First-principles data

monoclinic ordered Sr₂AsCl₀.₅Br₀.₅ (#10), under biaxial strain of +2% in the (100) plane | r2SCAN (remark: without LO-TO splitting) | highest-frequency Γ mode without LO–TO splitting: 172 1/cm
InGa5BAs7 (R3m) | PET-OMAD-S+D3(BJ) (machine-learned potential) (remark: without LO-TO splitting) | highest-frequency Γ mode without LO–TO splitting: 627 1/cm
tetragonal K₅AuO₂Te (#123) | BLYP (remark: without LO-TO splitting) | highest-frequency Γ mode without LO–TO splitting: 532 1/cm
monoclinic Ca₃Tl₃SeS₂Cl₃ (#8), uniaxial strain ε = -2% along [100] | rVV10 (remark: without LO-TO splitting) | highest-frequency Γ mode without LO–TO splitting: 248 1/cm
In2GaP3 (Cmc21) | PBEsol (remark: without LO-TO splitting) | highest-frequency Γ mode without LO–TO splitting: 360 1/cm
chalcopyrite AISe (#122) | LDA (remark: without LO-TO splitting) | highest-frequency Γ mode without LO–TO splitting: 211 1/cm; vs measured: highest zone-centre phonon = 219 cm⁻¹ (single crystal, polarised far-infrared reflectivity at room temperature)
ZnP2 (P63/mmc), on the lattice of HgP2 | LDA (remark: without LO-TO splitting) | highest-frequency Γ mode without LO–TO splitting: 500 1/cm
tetragonal strontium silver copper silicide (SrAgCuSi₂) (#119) | SevenNet-l3i5 (machine-learned potential) (remark: without LO-TO splitting) | highest-frequency Γ mode without LO–TO splitting: 376 1/cm
Ga3PAsSb (P3m1) | PBEsol (remark: without LO-TO splitting) | highest-frequency Γ mode without LO–TO splitting: 342 1/cm
orthorhombic Al₅NAs₄ (#44), at the lattice parameters of Ga₅NAs₄ | PBEsol (remark: without LO-TO splitting) | highest-frequency Γ mode without LO–TO splitting: 638 1/cm
orthorhombic titanium tungsten molybdenum silicide (TiW₂MoSi₈) (#47) | PBEsol (remark: without LO-TO splitting) | highest-frequency Γ mode without LO–TO splitting: 436 1/cm
AgAlSe2 (P3m1), +0.75% uniaxial strain along [1-100] | CHGNet 0.3.0 (machine-learned potential) (remark: without LO-TO splitting) | highest-frequency Γ mode without LO–TO splitting: 290 1/cm
YScPd2 (Fm-3m) | PBEsol (remark: without LO-TO splitting) | highest-frequency Γ mode without LO–TO splitting: 206 1/cm
trigonal indium gallium aluminum nitride (In₂GaAl₃N₆) (#157) | r2SCAN (remark: without LO-TO splitting) | highest-frequency Γ mode without LO–TO splitting: 727 1/cm
orthorhombic calcium zinc sulfide (CaZn₃S₄) (#38) | r2SCAN (remark: without LO-TO splitting) | highest-frequency Γ mode without LO–TO splitting: 344 1/cm
tetragonal zirconium monotelluride (ZrTe) (#129) | optB88-vdW (remark: without LO-TO splitting) | highest-frequency Γ mode without LO–TO splitting: 190 1/cm
BiN2F5 (Immm), +1.2% shear strain between [010] and [100] | LDA (remark: doubtful: it relaxed to a cell whose proportions differ from the given one's by over 8%; without LO-TO splitting) | highest-frequency Γ mode without LO–TO splitting: 2304 1/cm
cubic nickel zinc carbide (Ni₃ZnC) (#221), under biaxial strain of +1.6% in the (001) plane | r2SCAN (remark: without LO-TO splitting) | highest-frequency Γ mode without LO–TO splitting: 652 1/cm
tetragonal IrNiCu₄ intermetallic (#123) | PBEsol (remark: without LO-TO splitting) | highest-frequency Γ mode without LO–TO splitting: 274 1/cm
triclinic Na₂HPS₄ (#1) | PBEsol (remark: without LO-TO splitting) | highest-frequency Γ mode without LO–TO splitting: 2283 1/cm
B19 WIr (Pmma), +1.6% biaxial strain in the (001) plane, other dimensions held | PET-OMat-S (machine-learned potential) (remark: without LO-TO splitting) | highest-frequency Γ mode without LO–TO splitting: 174 1/cm
orthorhombic iridium dinitride (IrN₂) (#58) | SevenNet-l3i5 (machine-learned potential) (remark: without LO-TO splitting) | highest-frequency Γ mode without LO–TO splitting: 743 1/cm
trigonal magnesium tin sulfide (Mg₂SnS₃) (#164) | PET-OMAD-S (machine-learned potential) (remark: without LO-TO splitting) | highest-frequency Γ mode without LO–TO splitting: 344 1/cm
rhombohedral ordered InSbS₁.₅Se₁.₅ (#160), under biaxial strain of -1% in the (0001) plane | PET-OMat-S+D3(BJ) (machine-learned potential) (remark: without LO-TO splitting) | highest-frequency Γ mode without LO–TO splitting: 276 1/cm
orthorhombic TiCr₃ intermetallic (#71) | r2SCAN (remark: without LO-TO splitting) | highest-frequency Γ mode without LO–TO splitting: 355 1/cm
rhombohedral MgGa₂ intermetallic (#166) | SevenNet-0 (machine-learned potential) (remark: without LO-TO splitting) | highest-frequency Γ mode without LO–TO splitting: 222 1/cm
monoclinic ZrSe₂Br₂ (#12) | HSE06+D3 (remark: without LO-TO splitting) | highest-frequency Γ mode without LO–TO splitting: 334 1/cm
orthorhombic ordered Mg₀.₂Hg₀.₄Cd₀.₄S (#44), at the lattice parameters of MgHg₂Zn₂S₅ | PBEsol (remark: without LO-TO splitting) | highest-frequency Γ mode without LO–TO splitting: 415 1/cm
Ta2V2CN (Imm2) | PET-OMat-S (machine-learned potential) (remark: without LO-TO splitting) | highest-frequency Γ mode without LO–TO splitting: 710 1/cm
monoclinic scandium gallium nitride (Sc₅GaN₆) (#10) | PBEsol (remark: without LO-TO splitting) | highest-frequency Γ mode without LO–TO splitting: 659 1/cm
Ta2WVC4 (Amm2) | PET-OMat-S (machine-learned potential) (remark: without LO-TO splitting) | highest-frequency Γ mode without LO–TO splitting: 685 1/cm
orthorhombic InGaNAs (#31) | PET-OMat-S (machine-learned potential) (remark: without LO-TO splitting) | highest-frequency Γ mode without LO–TO splitting: 519 1/cm